Calculated properties

Task: estimate the DFT (PBEsol) result for Ti6BC3 [Amm2].
Answer: density of states within about 0.2 eV of the Fermi level 0.782 states/eV per atom

Q: What does PW91 give for Ni4AgCuSn2 [Pm] (under +3% shear between [001] and [010])?
A: The density of states within about 0.2 eV of the Fermi level is 0.589 states/eV per atom.

Q: What does HSE06@PBE give for MgZnSe2 [P3m1] (uniaxial [0001] strain of +0.75%)?
A: The theoretical band gap is 2.64 eV.

Q: What does GW (G0W0@PBE) give for TiC [P3m1]?
A: The theoretical smallest direct gap is 0.753 eV.

Q: What does DFT (LDA) give for a 2D form of ZrTiP2Br2?
A: The work function is 5.35 eV.

Task: estimate the DFT (PBE) result for TaNb4C5 [R-3m] (lattice parameters set to TaNb4N5 values).
Answer: mean distance to the nearest neighbour 2.207 Å and mean distance from the C site to its 6 nearest neighbours 2.210 Å

Task: estimate the DFT (r2SCAN) result for zinc tin nitride (ZnSnN2) [R-3m].
Answer: theoretical band gap 1.21 eV

Task: estimate the DFT (PBE) result for Sr2Co2O5 [P4/mmm] (ferromagnetic (100) planes stacked antiferromagnetically).
Answer: density 5.426 g/cm³ and mean distance to the nearest neighbour 2.015 Å

Task: estimate the HSE06@PBE result for Hf2ZrS5Se [P3m1] (+0.75% equibiaxial strain in (0001)).
Answer: theoretical band gap 1.53 eV

Task: estimate the rSCAN result for WMoN2 [P63/mmc] (+3% biaxial strain in the (0001) plane).
Answer: density of states within about 0.2 eV of the Fermi level 0.371 states/eV per atom

Task: estimate the GW (G0W0@PBE) result for germanium(IV) oxide (GeO2) [Pa-3].
Answer: theoretical band gap 1.68 eV
In the lab, GeO2 (rutile, P42/mnm) shows a band gap of 4.68 eV (10 K, optical absorption).

Task: estimate the DFT (PBE) result for tungsten dinitride (WN2) [Fd-3m] (uniaxial [001] strain of +3%).
Answer: volume 26.4 Å³ per atom
In the lab, unstrained WN2 (R-3m) shows a volume of 13.18 Å³/atom (diffraction).

Q: What does DFT (PBE) give for K2BiPb3 [R-3m] (remark: doubtful: it includes the strain energy of another functional's geometry)?
A: The formation energy is -0.23 eV per atom.

Q: What does HSE06@PBE give for MgCd2HgS4 [Cm] (lattice parameters set to MgCd2HgSe4 values)?
A: The theoretical band gap is 1.70 eV.

Task: estimate the HSE06@PBE result for MgCdS2 [P3m1] (uniaxial [11-20] strain of +4.5%).
Answer: theoretical smallest direct gap 2.711 eV

Task: estimate the DFT (r2SCAN) result for β-MoB [Cmcm].
Answer: density of states within about 0.2 eV of the Fermi level 0.425 states/eV per atom, mean Fermi velocity 6.097 10⁵ m/s and melting point 2672 K
When MoB (Cmcm) is measured, the melting point is 2600 °C (β, orthorhombic).

Task: estimate the DFT (PBEsol) result for Sr2GaTaO6 [Fm-3m].
Answer: volume 12.3 Å³ per atom
Experimentally, Sr2GaTaO6 (I4/m) has a volume of 12.27 Å³/atom (298 K, diffraction).

Q: What does DFT (PBE) give for aluminum orthoniobate (AlNbO4) [P-4m2] (at 8 GPa) (remark: doubtful)?
A: The electron effective mass is 0.73 electron masses.

Q: What does optB88-vdW give for TiWAl6 [C2/m]?
A: The volume is 15.4 Å³ per atom.

Q: What does rSCAN give for Sr2ZrSnO6 [I4/m] (+2.25% (001) biaxial strain, out-of-plane dimension fixed) (remark: doubtful)?
A: The hole mass (harmonic mean over directions) is 2.119 m_e.

Task: estimate the DFT (PBEsol) result for Ba2Mn2Bi2O [P6_3/mmc] (remark: not the ground state).
Answer: lattice constant a 4.734 Å, lattice constant c 19.86 Å, density 7.051 g/cm³ and mean distance to the nearest neighbour 2.546 Å
Measurements on it find a = 4.803, c = 20.097 Å (diffraction).

Task: estimate the WC result for chalcopyrite zinc germanium diphosphide [I-42d] (uniaxial [001] strain of +1%).
Answer: electron effective mass 0.35 electron masses

Q: What does SevenNet-l3i5 (machine-learned potential) give for ThBiSe [P4/nmm]?
A: The bulk modulus is 73 GPa.

Q: What does PET-MAD-S 1.6 (machine-learned potential) give for B1 magnesium monoxide?
A: The volume is 9.3 Å³ per atom.
In experiments on it, the volume is 9.35 Å³/atom (300 K, diffraction).

Task: estimate the PET-OMAD-S (machine-learned potential) result for ZrPtSi2 [Pmc21] (-1% uniaxial strain along [010]).
Answer: volume 16.2 Å³ per atom

Q: What does vdW-DF-C09 give for SnZnS2 [P4/mmm]?
A: The density of states within about 0.2 eV of the Fermi level is 0.207 states/eV per atom.

Task: estimate the DFT (LDA) result for a 2D form of HfW2S3Se3 (both in-plane lattice constants changed by +1%) (remark: doubtful).
Answer: electron affinity 5.59 eV

Q: What does DFT (PBEsol) give for lead zirconate titanate 50/50 (Pb2ZrTiO6) [Pmm2] (+1.6% equibiaxial strain in (001)) (remark: doubtful)?
A: The electron effective mass is 1.01 electron masses.

Task: estimate the MACE-MPA-0 (machine-learned potential) result for InGa3Al2N6 [Cm].
Answer: shear modulus (Hill average) 95.58 GPa, Young's modulus (Hill average) 239.6 GPa, Poisson's ratio (Hill average) 0.254, Vickers hardness (empirical estimate) 14.43 GPa, longitudinal speed of sound in a polycrystal 7.363 km/s and transverse speed of sound in a polycrystal 4.231 km/s

Task: estimate the DFT (PBE) result for Ni4Si3Ge [Pm] (+3% [100] uniaxial strain, lateral dimensions fixed).
Answer: energy relative to the unstrained cell 8.638 meV/atom and uniaxial stress, positive in tension 7.218 GPa

Q: What does DFT (PBE) give for TaW [Pm-3m]?
A: The density is 17.76 g/cm³, the mean distance to the nearest neighbour is 2.809 Å, the lattice constant a is 3.243 Å and the mean distance from the Ta site to its 8 nearest neighbours is 2.809 Å.

Task: estimate the PBE0@PBE result for K2SeO [P6_3mc] (uniaxial [0001] strain of +1.6%).
Answer: theoretical smallest direct gap 2.900 eV